DFT results

Compound & Symmetry & Case & Theory & Remark & Result & lab value \\
\hline
Ba6SeSTe4 & C2/m & - & optB86b-vdW & - & calculated smallest direct gap 1.800 eV & - \\
NaBe$_{4}$As$_{3}$ & #123 & - & evGW@r2SCAN & - & calculated smallest direct gap 1.716 eV & - \\
CsIrS2 & R-3m & - & DFT-LDA & - & calculated smallest direct gap 1.246 eV & - \\
ordered Al$_{0.5}$Ga$_{0.5}$N & #115 & - & DFT (PBEsol) & - & calculated smallest direct gap 2.707 eV & - \\
AgZnAsO$_{4}$ & #82 & (001) plane strained biaxially by +1.5%, remaining dimensions unchanged & DFT (r2SCAN) & - & calculated smallest direct gap 2.076 eV & - \\
ZnTe & #181 & biaxial ε$_{∥}$ = +2.4%, (11-20) plane & DD-r2SCANH & - & calculated smallest direct gap 1.354 eV & unstrained ZnTe (F-43m): band gap = 2.28 eV (298 K) \\
K$_{2}$MoO$_{2}$S$_{2}$ & #15 & - & DFT (r2SCAN) & - & calculated smallest direct gap 2.514 eV & - \\
Sc$_{3}$In$_{2}$GaN$_{6}$ & #38 & - & hybrid DFT (HSE06) & - & calculated smallest direct gap 2.112 eV & - \\
CsRbHCl & R3m & +1.6% biaxial strain in the (0001) plane & hybrid DFT (HSE06) & - & calculated smallest direct gap 4.500 eV; strain energy per atom 1.072 meV per atom; half-trace of the in-plane stress tensor (compression negative) 0.298 GPa & - \\
Cu2LaO4Sc & P-3m1 & - & hybrid DFT (HSE06) & - & calculated smallest direct gap 3.640 eV & - \\
α-Ga$_{2}$O$_{3}$ & #167 & (10-10) plane strained biaxially by -3.6%, remaining dimensions unchanged & DFT (r2SCAN) & - & calculated smallest direct gap 4.580 eV & unstrained Ga2O3 (corundum, R-3c): smallest direct gap = 5.32 eV \\
Zn2GeO4 & Cmmm & - & DFT (PBEsol) & - & calculated smallest direct gap 1.219 eV & Zn2GeO4 (R-3): band gap = 4.68 eV \\
Mg$_{2}$ZrO$_{4}$ & #55 & - & hybrid DFT (HSE06) & - & calculated smallest direct gap 5.537 eV & - \\
LiTaSe$_{3}$ & #161 & - & HISS & doubtful: the cells may differ in a second way, such as a distortion that only some of them made, so their differences needn't come from the stated change & calculated smallest direct gap 1.665 eV & - \\
Ga$_{2}$AlSbAs$_{2}$ & #8 & - & PBEsol+D3 & - & calculated smallest direct gap 0.535 eV & - \\
KIrTe$_{2}$ & #164 & - & SG4 & - & calculated smallest direct gap 1.050 eV & - \\
ordered Ba$_{0.5}$Sr$_{0.5}$Te & #123 & - & DFT-LDA & - & calculated smallest direct gap 1.544 eV & - \\
SrAl2C2 & P-3m1 & - & hybrid DFT (HSE06) & - & calculated smallest direct gap 2.147 eV & - \\
K$_{2}$CaTa$_{2}$O$_{7}$ & #139 & - & HSE03 & - & calculated smallest direct gap 3.771 eV & - \\
Sn2SiS3Se3 & P3m1 & on the lattice of Sn2GeS3Se3 & DD-r2SCANH & - & calculated smallest direct gap 2.008 eV & - \\
CuIrGeS$_{4}$ & #74 & - & DD-RSH-CAM & - & calculated smallest direct gap 1.481 eV & - \\
K$_{2}$TeBr$_{4}$I$_{2}$ & #87 & - & hybrid DFT (HSE06) & - & calculated smallest direct gap 2.736 eV & - \\
ScZnPO & #166 & - & DFT (PBEsol) & - & calculated smallest direct gap 0.895 eV & - \\
h-BN & P63/mmc & +1.5% uniaxial strain along [1-100] & GW (G0W0 from r2SCAN) & - & calculated smallest direct gap 6.493 eV & BN (hexagonal (h-BN), P63/mmc): smallest direct gap = 6.4 eV (film, 300 K, photocurrent spectroscopy) \\
HgSb2Se2Cl2 & C2/m & +0.8% biaxial strain in the (001) plane & DFT (PBEsol) & - & calculated smallest direct gap 0.776 eV & - \\
InGa$_{6}$P$_{7}$ & #160 & biaxial ε$_{∥}$ = +2%, (0001) plane & AK13 & - & calculated smallest direct gap 1.839 eV & - \\
SrY$_{2}$Se$_{4}$ & #227 & - & DFT (PBEsol) & - & calculated smallest direct gap 2.149 eV & - \\
Sr$_{3}$LaY$_{3}$O$_{9}$ & #146 & - & MVS & - & calculated smallest direct gap 4.435 eV & - \\
NaScBi2O6 & R3 & -1.5% biaxial strain in the (0001) plane & DFT (PBEsol) & - & calculated smallest direct gap 0.844 eV & - \\
ScInSe$_{2}$ & #194 & biaxial ε$_{∥}$ = -2%, (0001) plane & DFT-LDA & doubtful: the gap is so narrow that the bands may be crossed or inverted & calculated smallest direct gap 0.977 eV & - \\
SrGaH$_{5}$ & #4 & cell parameters taken from BaGaH$_{5}$ & rVV10 & - & calculated smallest direct gap 3.415 eV & - \\
ordered In$_{0.2}$Ga$_{0.8}$As & #119 & - & hybrid DFT (HSE06) & - & calculated smallest direct gap 1.032 eV & In0.2Ga0.8As (alloy, F-43m): band gap = 1.13 eV (film, 300 K, direct, epitaxial single crystal on (100) GaAs, n = 1e17 to 1e18 cm-3, electroreflectance) \\